DFT results

According to GGA-PBEsol, Mg4Ca3Si4 (Immm) has a volume of 21.5 Å³ per atom.

Experimentally, CdSO4 (Pmn21) has a volume of 12.12 Å³/atom (diffraction). At the r²SCAN+rVV10 level, alpha-CdSO4 shows a volume of 12.0 Å³ per atom.

At the r²SCAN+rVV10 level, PbSi2O5 (Pmn21) shows a volume of 14.3 Å³ per atom.

According to r²SCAN, ZnMo8Sb (P4mm) has a volume of 16.0 Å³ per atom.

According to r²SCAN, ZnPdBa (P63/mmc) has a volume of 26.5 Å³ per atom.

At the r²SCAN level, Ti3Nb2Ge3 (P63/mcm) shows a volume of 16.8 Å³ per atom.

In the lab, TlI (Cmcm) shows a volume of 38.86 Å³/atom (diffraction). At the r²SCAN+rVV10 level, yellow TlI shows a volume of 38.2 Å³ per atom.

At the r²SCAN level, W2TaB4 (Immm) shows a volume of 9.8 Å³ per atom.

According to r²SCAN+rVV10, EuCd2Sb2 (P-3m1) has a volume of 29.3 Å³ per atom.

Experiment gives SrSeO3 (P21/m) a volume of 15.29 Å³/atom (295 K, diffraction). According to rev-vdW-DF2, SrSeO3 (P21/m) has a volume of 15.4 Å³ per atom.

According to r²SCAN, GaCuLa2Si (Cmcm) has a volume of 23.9 Å³ per atom.

At the r²SCAN level, Pd2ZrY (Pmmn) shows a volume of 20.6 Å³ per atom.

According to r²SCAN+rVV10, CaCsSb (P4/nmm) has a volume of 42.6 Å³ per atom.

At the r²SCAN level, Pd8In2Po (P4/mmm) shows a volume of 17.4 Å³ per atom.

According to r²SCAN, Ni2CaB2 (I4/mmm) has a volume of 12.3 Å³ per atom.

At the r²SCAN level, Ni4ThLa (Cmmm) shows a volume of 17.9 Å³ per atom.